DFT results

Q: What does EAM (force field) give for B2 MgAg (space group Pm-3m) (under 12 GPa pressure)?
A: The cell volume per atom is 17.4 Å³/atom.
Experiment gives MgAg (Pm-3m) at ambient pressure a volume of 18.00 Å³/atom (diffraction).

Q: What does PBEsol give for orthorhombic MnFe2PtCo8 (space group Pmm2)?
A: The cell volume per atom is 10.9 Å³/atom.

Task: estimate the PBEsol result for monoclinic Sn2Si4C3Ge3 (space group Cm) (biaxially strained by -2.4% in the (010) plane).
Answer: cell volume per atom 16.4 Å³/atom

Task: estimate the rev-vdW-DF2 result for InGe2SbTe5 (space group P3m1).
Answer: cell volume per atom 29.6 Å³/atom

Task: estimate the MACE-MPA-0 (machine-learned potential) result for BaHfAl4 (space group F-43m) (-1% biaxial strain in the (111) plane).
Answer: cell volume per atom 20.5 Å³/atom

Task: estimate the PBE result for rock-salt SnAs (space group Fm-3m).
Answer: cell volume per atom 24.5 Å³/atom

Task: estimate the PET-OMat-S+D3(BJ) (machine-learned potential) result for CsAuBr2Cl (space group Cm) (-1% biaxial strain in the (100) plane).
Answer: cell volume per atom 32.6 Å³/atom

Q: What does PET-OMAD-S+D3(BJ) (machine-learned potential) give for rhombohedral Bi8Te9 (space group R-3m) (biaxially strained by +1% in the (0001) plane)?
A: The cell volume per atom is 31.8 Å³/atom.
Experiment gives unstrained Bi8Te9 (R-3m) a volume of 34.02 Å³/atom (diffraction).

Task: estimate the MACE-MPA-0 (machine-learned potential) result for monoclinic Ru4Ir (space group Cm) (-1.5% uniaxial strain parallel to [010]).
Answer: cell volume per atom 13.9 Å³/atom

Q: What does SevenNet-0 (machine-learned potential) give for rhombohedral Sc2InGaO6 (space group R32) (R32 atomic arrangement with 0% mixed pairs)?
A: The cell volume per atom is 11.8 Å³/atom.

Q: What does LDA give for trigonal Ca4As2S (space group P3m1)?
A: The cell volume per atom is 33.8 Å³/atom.

Q: What does PBEsol give for rhombohedral Pb2ZrTiO6 (space group R3m)?
A: The cell volume per atom is 13.3 Å³/atom.